Computed values

CoCr3O8Zn2 (C2/m)
functional: PBE+U
max. atomic spin moment ms: 2.940 μ_B

Cu3GeO4 (Cm)
functional: rev-vdW-DF2
cell volume per atom: 11.2 A^3/atom

orthorhombic perovskite BaO3Ti, -1.5% (010) biaxial strain
functional: HSE06 hybrid DFT
calculated bandgap energy: 3.41 eV
experimental value: unstrained BaO3Ti (tetragonal, P4mm): band gap = 3.3 eV

Heusler InMgNi2, -0.75% (001) biaxial strain
functional: MACE-MPA-0 (machine-learned potential)
E_strained − E_unstrained: 0.438 meV/atom
average of the two in-plane principal stresses (tension taken as positive): -0.619 GPa

BaCaO6Ti2 (P4/mmm), ε_[110] = +0.5%, uniaxial
functional: r2SCAN meta-GGA
E_strained − E_unstrained: 0.233 meV/atom
uniaxial stress σ (positive in tension): 1.487 GPa

AlB3N3P (Pmm2)
functional: PBE0@PBE
calculated bandgap energy: 3.07 eV

InO6Sr2V (P4/mmm)
functional: DFT (PBE)
D_calc: 5.477 g cm⁻³
⟨dNN⟩: 2.119 Å
lattice parameter a: 4.054 Å
unit cell dimension c: 8.061 Å
average In-site bond length (6 nearest neighbors): 2.098 Å

Al2Co8NbTi (P3m1)
functional: DFT (PBEsol)
D_calc: 7.872 g cm⁻³
⟨dNN⟩: 2.415 Å
lattice parameter a: 4.627 Å
unit cell dimension c: 7.580 Å
average Al-site bond length (16 nearest neighbors): 2.743 Å

GeHf2Si3Ti2 (Pm)
functional: PET-MAD-S 1.6 (machine-learned potential)
isotropic shear modulus μ (Hill approximation): 87.35 GPa
Young's modulus (Voigt–Reuss–Hill average): 215.5 GPa

BiCuTe2 (R-3m), at 3 gigapascals
functional: DFT (PBEsol)
cell volume per atom: 24.6 A^3/atom

CdMnO2 (R-3m), +2.4% biaxial strain in the (0001) plane
functional: DFT (PBE)
perpendicular strain ε⊥ along the (0001) normal: -2.460 %

Se2Sn, two-dimensional crystal, fixed WSe2 cell
functional: DFT-LDA
density of states N(E) averaged over approximately EF ± 0.4 eV: 0.511 states/eV per atom

Li2GeTeO6 (R3), -0.5% biaxial strain in the (11-20) plane
functional: PBE+D3(BJ)
electron effective mass m*: 0.53 mₑ

La2Li2PbSi2 (Cmc2_1)
functional: PET-OMat-S (machine-learned potential)
remark: without LO-TO splitting
highest Γ-point phonon frequency: 430 cm^-1

Ba2O6TiZr (P4/mmm), +2% strain along the [110] axis, no transverse cell relaxation
functional: DFT (PBE)
E_strained − E_unstrained: 4.524 meV/atom
uniaxial stress σ (positive in tension): 5.339 GPa

C6Si5Sn (P3m1)
functional: r2SCAN meta-GGA
elastic stiffness c13: 57.10 GPa
elastic stiffness c33: 523.7 GPa
elastic stiffness c44: 142.4 GPa

ScInN2 (P4/mmm), +0.5% uniaxial strain along [110]
functional: DFT-LDA
E_strained − E_unstrained: 0.258 meV/atom
uniaxial stress σ (positive in tension): 1.401 GPa

Ta2Mo2O11 (R-3m), at 2 GPa
functional: PBE+D3(BJ)
remark: without LO-TO splitting
highest Γ-point phonon frequency: 1041 cm^-1

NaLaS2 (R-3m)
functional: HSE06@PBE
calculated minimum direct energy gap: 4.012 eV

Ni2RuSi3Zr3 (P3m1)
functional: DFT (PBEsol)
remark: doubtful: it includes the strain energy of another functional's geometry
E_form: -0.52 eV per atom

GaInTe2 (P-6m2)
functional: SevenNet-0+D3(BJ) (machine-learned potential)
cell volume per atom: 32.4 A^3/atom

BiO3Ti (Pm-3m)
functional: DFT (PBEsol)
softest optical mode frequency at q = 0 (negative if unstable): -78.36 cm^-1

Zn5S4Se (I-4m2), -1.2% biaxial strain in the (001) plane
functional: r2SCAN meta-GGA
mh* (harmonic average over directions): 0.407 mₑ
E_strained − E_unstrained: 1.772 meV/atom
average of the two in-plane principal stresses (tension taken as positive): -0.518 GPa

Cd3ZnS4 (Cm), +2.4% uniaxial strain along [100]
functional: MACE-MPA-0 (machine-learned potential)
E_strained − E_unstrained: 2.334 meV/atom
uniaxial stress σ (positive in tension): 1.294 GPa

beta-H2NiO2, initialized in the P-3m1 phase
functional: SCAN
remark: doubtful: it includes the strain energy of another functional's geometry
E_form: -1.20 eV per atom
experimental value: formation enthalpy = -129.1 kcal/mol, or -1.12 eV/atom (298 K, EMF and calorimetry)

HfNb2MoN4 (Cm), -1.5% uniaxial strain along [001]
functional: DFT (PBE)
calculated bandgap energy: 0.00 eV

GeO2 (I-4m2), +1% biaxial strain in the (100) plane
functional: HSE06@PBE
calculated bandgap energy: 5.20 eV
experimental value: unstrained GeO2 (rutile, P42/mnm): band gap = 4.68 eV (10 K, optical absorption)

Ag3Ga3TaY (P-4m2), +1.5% (110) biaxial strain
functional: DFT (PBEsol)
remark: doubtful
density of states N(E) averaged over approximately EF ± 0.2 eV: 0.558 states/eV per atom

AlO2Rb (Fd-3m), +3% (110) biaxial strain
functional: HSE06@PBE
calculated minimum direct energy gap: 4.638 eV

L10 PdPt
functional: DFT (PBE)
lattice parameter a: 2.793 Å
unit cell dimension c: 3.944 Å
D_calc: 16.27 g cm⁻³
⟨dNN⟩: 2.791 Å
shortest Pt–X distance (X in the first shell): 2.791 Å
distance from Pt to its farthest first-shell neighbor: 2.793 Å

cubic Si2Sr, -3% (111) biaxial strain
functional: r2SCAN meta-GGA
calculated bandgap energy: 0.00 eV
experimental value: unstrained Si2Sr (Si2Sr type, P4332): band gap = 0.04 eV (thermal gap from carrier density at 180-300 K, Hall carrier density)

Cl2Pb, two-dimensional crystal
functional: DFT-LDA
E_form: -1.30 eV per atom